Calculated properties

| formula | symmetry | case | functional | remark | result | experimental value |
|---|---|---|---|---|---|---|
| GaZnCaSr | Amm2, No. 38 | - | PET-OMat-S (machine-learned potential) | doubtful: it relaxed to a cell whose proportions differ from the given one's by over 8% | bulk modulus 27 GPa | - |
| AgLaMgCa | P4mm, No. 99 | - | BEEF-vdW | doubtful | mean Fermi velocity 2.940 10⁵ m/s | - |
| Al$_2$Mo$_3$Ti$_3$ | Pmm2, No. 25 | - | MACE-MPA-0 (machine-learned potential) | - | formation energy -0.30 eV per atom | - |
| WVNbTi | F$\bar{4}$3m, No. 216 | at 6 GPa | HSEsol+SOC | - | lowest optical phonon at the zone centre (negative if imaginary) 166.8 cm⁻¹ | - |
| BaGd2O3 | C2/m | - | HISS | - | magnetic moment 0.00 μB per atom | - |
| PbSnGe$_3$Si$_3$ | Pm, No. 6 | - | DFT (PBEsol) | - | shear modulus (Hill average) 37.63 GPa; Young's modulus (Hill average) 93.84 GPa; highest zone-centre vibration of the computed cell 355.2 cm⁻¹; energy of mixing from Sn2Ge3Si3 and Pb2Ge3Si3 in the Amm2 structure 2.139 meV/atom; Poisson's ratio (Hill average) 0.247; longitudinal speed of sound in a polycrystal 4.630 km/s | - |
| Cu7Al | Fm-3m | - | DFT (PBEsol) | - | calculated band gap 0.00 eV | - |
| ZrW | Fd-3m | - | OFR2 | - | formation energy 0.15 eV per atom | - |
| In$_3$P$_2$As | P$\bar{3}$m1, No. 164 | - | DFT (PBEsol) | - | formation energy -0.04 eV per atom | - |
| Sr2AlO3H | I4mm | - | DFT (r2SCAN) | - | calculated smallest direct gap 4.919 eV | - |
| TiZnCu$_2$S$_4$ | I$\bar{4}$2m, No. 121 | - | AM05 | - | shear modulus (Hill average) 19.12 GPa; Young's modulus (Hill average) 53.14 GPa; elastic constant C11 100.6 GPa; elastic constant C12 74.14 GPa; elastic constant C13 68.93 GPa | - |
| Rb2TeBrCl5 | Cm | - | hybrid DFT (HSE06) | - | calculated band gap 3.12 eV | - |
| Zn$_4$MgSe$_5$ | I$\bar{4}$m2, No. 119 | - | DFT (PBEsol) | - | formation energy -0.77 eV per atom | - |
| La4Cu2O | I4/mmm | - | WC | - | formation energy -0.83 eV per atom | - |
| Sn$_6$S$_3$TeSe$_2$ | Cm, No. 8 | - | DFT (PBEsol) | - | density 5.901 g/cm³; mean distance to the nearest neighbour 2.889 Å; lattice constant a 7.219 Å; lattice constant b 12.57 Å; lattice constant c 7.211 Å; β of the conventional cell 109.8 ° | - |
| MgTiNi2 | Fm-3m | - | EAM (force field) | - | shear modulus (Hill average) 32.77 GPa; Young's modulus (Hill average) 90.75 GPa; elastic constant C11 147.6 GPa; elastic constant C12 122.7 GPa; elastic constant C44 61.20 GPa; Poisson's ratio (Hill average) 0.385 | - |
| SrSeS | Cmcm, No. 63 | on the lattice of BaSeS | HSEsol | - | calculated smallest direct gap 1.998 eV | - |
| SrCaYAgSe4 | P2/m | -1.6% biaxial strain in the (001) plane | DFT (PBEsol) | - | calculated band gap 0.58 eV | - |
| GaAuPd$_4$P | P4/mmm, No. 123 | - | DFT (PBEsol) | - | shear modulus (Hill average) 51.69 GPa; Young's modulus (Hill average) 141.7 GPa; elastic constant C11 240.7 GPa; elastic constant C12 180.3 GPa; elastic constant C13 134.2 GPa; elastic constant C33 266.9 GPa | - |
| VB | I41/amd | - | DFT (PBEsol) | - | volume 8.8 Å³ per atom | VB (Cmcm): volume = 9.16 Å³/atom (295 K, diffraction) |
| calcium metatantalate | P4/mmm, No. 123 | - | DFT (PBEsol) | doubtful | electron effective mass 0.41 electron masses | - |
| SnAl$_4$Ni | P4/mmm, No. 123 | - | PET-OMat-S (machine-learned potential) | - | formation energy -0.17 eV per atom | - |
| BaY | Cmmm | - | WC | - | volume 38.8 Å³ per atom | - |
| Al$_2$InP$_2$As | I$\bar{4}$m2, No. 119 | -1.5% biaxial strain in the (110) plane | hybrid DFT (HSE06) | - | calculated smallest direct gap 2.399 eV; energy relative to the unstrained cell 3.932 meV/atom; mean in-plane stress, positive in tension -1.851 GPa | - |